DFT results

formula & symmetry & case & observed & method & remark & maximum zone-center phonon frequency (no LO-TO splitting) [cm⁻¹] \\
\hline
Pb$_{2}$MgSn$_{2}$S$_{5}$ & R$\bar{3}$m, rhombohedral & - & - & PET-OMat-S (machine-learned potential) & without LO-TO splitting & 276 \\
AlCs$_{2}$Cl$_{5}$ & I4mm & - & - & GGA-PBEsol & without LO-TO splitting & 440 \\
AlTe & Fm-3m & +0.75% uniaxial strain along [001] & - & HSE & without LO-TO splitting & 140 \\
SnZrCl$_{6}$ & R$\bar{3}$, rhombohedral & - & - & r2SCAN+D3(BJ) & without LO-TO splitting & 327 \\
CuGeBi & P3m1, trigonal & - & - & r²SCAN & without LO-TO splitting & 212 \\
Al2BP3 & P3m1 & - & - & r²SCAN & without LO-TO splitting & 712 \\
AgNCO & Cmcm, orthorhombic & (010) biaxial strain, ε$_{∥}$ = +1.6%, ε$_{⊥}$ = 0 & - & rVV10 & without LO-TO splitting & 2084 \\
L10 FePt & P4/mmm, tetragonal & - & - & HISS & without LO-TO splitting & 229 \\
In5P2As2Sb & Imm2 & - & - & PET-OMAD-S (machine-learned potential) & without LO-TO splitting & 310 \\
Zn$_{4}$InGaO$_{7}$ & P6$_{3}$/mmc, hexagonal & -2.4% equibiaxial strain in (11$\bar{2}$0) & - & r²SCAN & without LO-TO splitting & 666 \\
ZnPb$_{3}$Te$_{4}$ & R3m, rhombohedral & - & - & r²SCAN & without LO-TO splitting & 179 \\
PbO & Pnma, orthorhombic & 3 GPa & - & LDA & without LO-TO splitting & 507 \\
MgV$_{2}$O$_{6}$ & C2/m, monoclinic & - & highest zone-centre phonon 925 cm⁻¹ (powder, Raman) & r²SCAN & doubtful: a label or description may not fit the structure that was computed; without LO-TO splitting & 1015 \\
Co$_{3}$Si & Pm$\bar{3}$m, cubic & - & - & HISS & without LO-TO splitting & 321 \\
CdZn$_{3}$Se$_{3}$Te & Pmm2, orthorhombic & uniaxial strain ε = +2.4% along [010] & - & Stillinger-Weber (force field) & without LO-TO splitting & 314 \\
LuNbO4 & P2/c & - & - & GGA-PBEsol & without LO-TO splitting & 794 \\